AsO<sub>2</sub> in Pmna, orthorhombic
functional: r2SCAN+rVV10
atomic volume: 12.9 Å³ per atom
experimental value: AsO2 (Pnma): volume 13.63 Å³/atom (diffraction)